When ordered Cd0.5Zn0.5Te (P-4m2) (-1.5% [100] uniaxial strain) is calculated with bond-order (force field) (remark: without LO-TO splitting), the top zone-centre optical mode is 238 cm⁻¹. We ran MACE-MPA-0+D3(BJ) (machine-learned potential) on ordered Ga0.8Al0.2As (I-4m2) (remark: without LO-TO splitting) and found that its top zone-centre optical mode is 351 cm⁻¹. We ran MACE-MPA-0 (machine-learned potential) on Ca2InPO2 (I4/mmm) (remark: without LO-TO splitting) and found that its top zone-centre optical mode is 419 cm⁻¹. We ran EAM (force field) on α2-AlTi3 (-1.5% isotropic strain within the (0001) plane) (remark: without LO-TO splitting) and found that its top zone-centre optical mode is 404 cm⁻¹. We ran DFT (PBE) on β-NaS (remark: without LO-TO splitting) and found that its top zone-centre optical mode is 433 cm⁻¹. Measurements on it find a highest zone-centre phonon of 450 cm⁻¹ (powder, Raman). We ran rigid-ion Morse (force field) on ordered Sn0.5Ge0.25Si0.25O2 (Pmmm) (remark: without LO-TO splitting) and found that its top zone-centre optical mode is 937 cm⁻¹. When ordered CdS0.5Te0.5 (R3m) is calculated with DFT-LDA (remark: without LO-TO splitting), the top zone-centre optical mode is 266 cm⁻¹. We ran DFT (PBEsol) on AlNbO4 (P2/c) (remark: without LO-TO splitting) and found that its top zone-centre optical mode is 831 cm⁻¹. We ran GFN1-xTB (tight binding) on fluorite-type CoSi2 (+1.6% biaxial strain parallel to (001), zero out-of-plane strain) (remark: without LO-TO splitting) and found that its top zone-centre optical mode is 310 cm⁻¹. When ZrTe2 (P-3m1) (+2.25% isotropic strain within the (0001) plane) is calculated with PBE+D3(BJ) (remark: without LO-TO splitting), the top zone-centre optical mode is 216 cm⁻¹. We ran DFT (PBE) on PbSiGe2 (P3m1) (remark: without LO-TO splitting) and found that its top zone-centre optical mode is 347 cm⁻¹. When VTi2HfO8 (Pmmm) is calculated with CHGNet 0.3.0 (machine-learned potential) (remark: without LO-TO splitting), the top zone-centre optical mode is 761 cm⁻¹. We ran DFT (PBEsol) on VCa2N3 (C2/c) (+0.75% isotropic strain within the (001) plane) (remark: without LO-TO splitting) and found that its top zone-centre optical mode is 926 cm⁻¹. We ran MACE-MPA-0 (machine-learned potential) on Cu3Na3P2 (Pmmm) (remark: without LO-TO splitting) and found that its top zone-centre optical mode is 517 cm⁻¹. When ScYLa2O6 (P3m1) is calculated with MACE-MPA-0 (machine-learned potential) (remark: without LO-TO splitting), the top zone-centre optical mode is 580 cm⁻¹. When CdCaPI (Pmm2) (external pressure of 1 GPa) is calculated with DFT (r2SCAN) (remark: without LO-TO splitting), the top zone-centre optical mode is 349 cm⁻¹.